Computed values

[PET-OMat-S+D3(BJ) (machine-learned potential)] BiSbTe2 (P3m1): average volume per atom = 33 Å^3/atom
[GGA-PBE] TaTiPd2Si4 (Pm), at 2.5 GPa: lattice parameter a = 4.781 angstrom, b lattice parameter = 3.642 angstrom, unit cell dimension c = 6.921 angstrom, ρ_calc = 7.638 g/cm³, nearest-neighbor distance averaged over all atoms = 2.489 angstrom, smallest first-neighbour distance of palladium = 2.456 angstrom
[PET-OMAD-S (machine-learned potential)] W2SSeTe2 (P3m1) (remark: doubtful: it includes the strain energy of another functional's geometry): ΔH_f = -0.3 eV atom⁻¹
[RPBE] RuPdGe2 (Pmn21): ΔH_f = -0.3 eV atom⁻¹
[PBE0] zinc-blende InP (F-43m), +1.6% uniaxial strain along [001]: calculated minimum direct band gap = 1.934 eV; vs measured: unstrained InP (sphalerite, F-43m): band gap = 1.3 eV
[GGA-PBEsol] Nb2NiCo3 (P63/mmc): ρ_calc = 9.466 g/cm³, nearest-neighbor distance averaged over all atoms = 2.478 angstrom, lattice parameter a = 4.728 angstrom, unit cell dimension c = 7.636 angstrom, mean distance between the nickel site and the 6 closest atoms = 2.354 angstrom
[RPBE] TaW2Nb (#216), with the lattice vectors of TaW2Mo: average DOS within approximately ±0.2 eV of the Fermi level = 0.625 states/eV per atom, average v_F = 7.427 10⁵ m/s
[GGA-PBEsol] Ti2N2O (#36) (remark: doubtful): hole conductivity effective mass (directional harmonic mean) = 2.011 m_e
[GGA-PBEsol] Nb3AsP2 (#8), under biaxial strain of +4.5% in the (001) plane, other dimensions fixed: average DOS within approximately ±0.4 eV of the Fermi level = 0.327 states/eV per atom, strain energy E_s = 77.41 meV atom⁻¹, average in-plane normal stress (+ tensile, − compressive) = 15.89 GPa
[LDA] GaScS3, sheet: CBM depth below vacuum = 5.9 eV
[GGA-PBEsol] Ge3Sn (#12), [001], [010] shear strain component = +3%: average DOS within approximately ±0.2 eV of the Fermi level = 0.104 states/eV per atom, strain energy E_s = 2.453 meV atom⁻¹, shear component of the stress tensor = 1.003 GPa
[MACE-MPA-0 (machine-learned potential)] Sn (Ia-3): average volume per atom = 33 Å^3/atom; vs measured: Sn (I41/amd): volume = 27.06 Å³/atom (298 K, diffraction)